{"compound": "(0 1 0) Ba6PtAs2 surface", "space_group": "C2/m", "system": "9.2 Å film", "method": "rMS-RPBEl", "theoretical energy gap [eV]": 0.00}
{"compound": "CuSnO2", "space_group": "P4mm", "method": "PBEsol+DMFT", "theoretical energy gap [eV]": 1.29}
{"compound": "SrCaScCuO6", "space_group": "F-43m", "method": "PBEsol+DMFT", "theoretical energy gap [eV]": 0.90}
{"compound": "CaLaSi2", "system": "(001) film, about 13 Å thick (on the ordered crystal's own axes)", "method": "HSE", "theoretical energy gap [eV]": 0.00}
{"compound": "Pt3Ir2Al", "space_group": "Cmmm", "method": "HSE", "theoretical energy gap [eV]": 0.00}
{"compound": "(0 0 1) In surface", "space_group": "P4_132", "system": "6.0 Å film", "experiment": "bulk In (I4/mmm): band gap 0 eV (a metal, no gap)", "method": "HSE", "theoretical energy gap [eV]": 0.00}
{"compound": "ZrV3Ni8Ga4", "space_group": "Pm-3m", "method": "MGGAC", "theoretical energy gap [eV]": 0.00}
{"compound": "Ba4Cu8TeSe7", "space_group": "Pm", "method": "HSE", "theoretical energy gap [eV]": 1.69}